Simulation summary

DFT-LDA predicts that Li2CdSnS4 in Pmn21 (under biaxial strain of +3.6% in the (001) plane, other dimensions fixed) has a hole mass (harmonic mean over directions) of 0.571 m_e. GGA-PBE gives MgCd2Mn3Te6 in P4/mmm (at 2 GPa) a net magnetic moment of 1.1 μB per atom. rev-vdW-DF2 gives WTaSeTe3 in P3m1 a density of states within about 0.2 eV of the Fermi level of 0.631 states/eV per atom. MACE-MPA-0+D3(BJ) (machine-learned potential) predicts that ordered GaP0.8As0.2 in R3m (remark: without LO-TO splitting) has a highest zone-center phonon frequency of 372 cm⁻¹. DFT-LDA gives HfTi2N2O in I4mm (-4.5% equibiaxial strain in (001)) a strain normal to the (001) plane of 3.309 %. GGA-PBE gives YSc2N3 in C2/m a density of 4.857 g/cm³ and a mean distance to the nearest neighbour of 2.311 Å. HSEsol predicts that ordered Sc0.5Al0.5N in C2/m has a calculated smallest direct gap of 2.811 eV. PET-OMat-S (machine-learned potential) gives InAl6Sb7 in R3m a formation energy of -0.1 eV per atom. GGA-PBE gives Li2AgAl3O6 in C2/m (-1.6% equibiaxial strain in (001)) (remark: doubtful) a hole mass (harmonic mean over directions) of 3.485 m_e. PBE+D3+SOC gives SrPbAsBr in Pmm2 (remark: doubtful: it includes the strain energy of another functional's geometry) a formation energy of -1.0 eV per atom. DFT-LDA gives HfTi2VO8 in Cmmm (-1.6% biaxial strain in the (010) plane) a lattice constant a of 6.380 Å, a lattice constant b of 6.540 Å, a lattice constant c of 5.836 Å, a density of 6.180 g/cm³, a mean distance to the nearest neighbour of 1.908 Å and a shortest distance from V to its first shell of neighbours of 1.857 Å. DFT-LDA gives Si2GeC in P3m1 a volume of 15 Å³ per atom. GGA-PBE predicts that α-KHF2 in I4/mcm (+1.5% uniaxial deformation along [100], cell otherwise fixed) has a static dielectric constant of 7. LDA+U predicts that O1-NiO2 in P-3m1 has a calculated smallest direct gap of 1.427 eV. HSEsol gives ordered Sn0.5Si0.5S2 in P-4m2 a calculated smallest direct gap of 2.494 eV. PET-OMAD-S (machine-learned potential) gives ordered Hg0.375Zn0.625S in Pm (+1% uniaxial strain parallel to [010]) a volume of 21 Å³ per atom. PET-OMAD-S (machine-learned potential) gives In2GaP3 in Imm2 (+1.6% uniaxial deformation along [010], cell otherwise fixed) an energy relative to the unstrained cell of 2.257 meV/atom and a uniaxial stress, positive in tension of 1.885 GPa. GLLB-SC predicts that AlB2P3 in P3m1 (-0.5% uniaxial strain along [0001]) has a hole mass (harmonic mean over directions) of 0.379 m_e. DFT-LDA predicts that Ge2SSe3 in P3m1 has a density of states within about 0.2 eV of the Fermi level of 0.244 states/eV per atom, a shear modulus (Hill average) of 20.54 GPa, a Young's modulus (Hill average) of 52.89 GPa, an elastic constant C11 of 128.7 GPa, an elastic constant C12 of 49.82 GPa and an elastic constant C13 of 21.82 GPa. PET-OMAD-S (machine-learned potential) gives YSc2AlN4 in P2/m (-4.5% uniaxial strain parallel to [010]) a volume of 11 Å³ per atom. EAM (force field) predicts that gamma′-TiCo3 has a shear modulus (Hill average) of 56.26 GPa, a Young's modulus (Hill average) of 150.6 GPa, an elastic constant C11 of 192.0 GPa, an elastic constant C12 of 137.0 GPa, an elastic constant C44 of 90.52 GPa and a Poisson's ratio (Hill average) of 0.338. GGA-PBE gives pyrite-type MgTe2 in Pa-3 a volume of 30 Å³ per atom. Experimentally, MgTe2 (Pa-3) has a volume of 28.89 Å³/atom (diffraction). GGA-PBE predicts that HfSiO4 in P-4m2 (lattice parameters set to HfTiO4 values) has a lowest optical phonon at the zone centre (negative if imaginary) of -213.1 cm⁻¹. MACE-MPA-0 (machine-learned potential) predicts that HfNb3O8 in Immm (-3% equibiaxial strain in (001)) has an energy relative to the unstrained cell of 36.81 meV/atom and a mean in-plane stress, positive in tension of -17.39 GPa. PBE+D3(BJ) predicts that R-Nb2O5 in C2/m (remark: doubtful) has a mean distance to the nearest neighbour of 1.861 Å and a shortest distance from Nb to another atom of 1.785 Å. r2SCAN meta-GGA predicts that WCrP4 in Cm (remark: doubtful: it includes the strain energy of another functional's geometry) has a formation energy of -0.3 eV per atom. LAK predicts that MoWAl in I4mm (lattice parameters set to MoCrAl values) has a density of states within about 0.2 eV of the Fermi level of 0.787 states/eV per atom and a mean Fermi velocity of 3.491 10⁵ m/s. DFT-LDA predicts that VS2 in P-3m1 (on the lattice of HfS2) has a net magnetic moment of 0.3 μB per atom. GLLB-SC gives PbMgSSe in P3m1 (at 2 GPa) a calculated smallest direct gap of 2.508 eV. PET-MAD-S 1.6 (machine-learned potential) gives LaRu3Si2 in P6/mmm (+1.5% equibiaxial strain in (0001)) a volume of 17 Å³ per atom. Measurements on unstrained LaRu3Si2 (P63/m) find a volume of 16.55 Å³/atom (diffraction). rigid-ion Morse (force field) predicts that ordered Mg0.6Zn0.4O in R-3m has a volume of 9 Å³ per atom. r2SCAN meta-GGA gives Hf in Fm-3m a bulk modulus of 106 GPa. Measurements on Hf (P63/mmc) find a bulk modulus of 108.85 GPa (298 K).